Calculated properties

CsCl-type AuMg(110), 9.2 Å film by DFT (PBEsol) => theoretical E_gap 0.00 eV
AlSe (C2/m), sheet, 5 layers by rev-vdW-DF2 => theoretical E_gap 1.30 eV
cubic AlSb(110), 19.8 Å film by DFT (PBE) => theoretical E_gap 0.69 eV [expt.: bulk AlSb (F-43m): band gap = 1.63 eV (300 K)]
rhombohedral gallium aluminum phosphide (Ga4AlP5) (#160) by HSE03 => theoretical E_gap 2.07 eV
CuSnO2 (P4mm), sheet, 2 layers by RPBE+D3 => theoretical E_gap 0.00 eV
rhombohedral gallium aluminum antimonide (GaAlSb2) (#160) by HSE06@PBE => theoretical E_gap 0.63 eV
SrSi2 (P4132) by r2SCAN+D3(BJ) => theoretical E_gap 0.00 eV [expt.: band gap = 0.04 eV (infrared optical conductivity)]
ZnSiN2 (R3m), (11-20) surface, 6.2 Å film by PBEsol+D3(BJ) => theoretical E_gap 1.47 eV
cubic perovskite KZnF3 (#221) by PBE+D2 => theoretical E_gap 3.70 eV
monoclinic Pd-Ni compound Pd2Ni3 (#12) by DFT (PBE) => theoretical E_gap 0.00 eV
SnGePCl (Pmn21), sheet, 2 layers by DFT (LDA) => theoretical E_gap 1.01 eV
trigonal tin silicide (SnSi3) (#156), (11-20) facet, 4.0 Å film, hydrogen-capped by DFT (PBE) => theoretical E_gap 2.83 eV
orthorhombic Cd3SeS2(100) (#44), 10.4 Å film by HSE06@PBE => theoretical E_gap 2.29 eV
monoclinic AlPO4(001) (#4), 9.0 Å film by DFT (PBEsol) => theoretical E_gap 3.68 eV [expt.: bulk AlPO4 (phase not stated): optical gap = 8.1 eV]
CoRu2Ni2Si10 (Imm2) by optB88-vdW => theoretical E_gap 0.00 eV
monoclinic Te2GeO6 (#14) by HSE06@PBE => theoretical E_gap 5.18 eV
tetragonal palladium arsenide (PdAs2) (#139), atomically thin sheet, 5 layers by LDA (VWN) => theoretical E_gap 0.00 eV
Al2S3 (R-3c) by DFT (PBE) => theoretical E_gap 2.48 eV [expt.: Al2S3 (wurtzite): band gap = 4.1 eV (298 K)]
wurtzite MgTe by DFT (PBEsol) => theoretical E_gap 2.39 eV [expt.: band gap = 3.49 eV (β, wurtzite, direct)]
Zn2SeTe (P3m1), (11-20) surface, 8.2 Å film by HSE06@PBE => theoretical E_gap 2.89 eV [expt.: bulk ZnSe0.5Te0.5 (alloy, F-43m): band gap = 2.12 eV]
tetragonal SnSiO4(001) (#113), 11.9 Å film by DFT (PBEsol) (remark: doubtful: the gap is so narrow that the bands may be crossed or inverted) => theoretical E_gap 0.07 eV
Cd8TeS3Se4 (R3m) by PBE0@PBE => theoretical E_gap 2.02 eV
orthorhombic calcium fluoride (CaF2) (#62) by HSE06@PBE => theoretical E_gap 9.61 eV [expt.: CaF2 (Fm-3m): band gap = 12.0 eV]
IrPd2NiGe2 (P4/nmm), (100) surface, 3.7 Å film by DFT (PBE) => theoretical E_gap 0.00 eV